In experiments on TiN (Fm-3m), the resistivity is 21.7 μΩ cm (fcc, 293 K). DFT (PBEsol) gives rock salt TiN (Fm-3m, cubic) a resistivity at 300 K of 14.2 μΩ cm. As measured, Zr2Ni (I4/mcm) at ambient pressure has a volume of 18.47 Å³/atom (diffraction). DFT (PBEsol) gives tetragonal Zr2Ni (I4/mcm, tetragonal) (at a pressure of 6 GPa) a volume of 16.9 Å³/atom.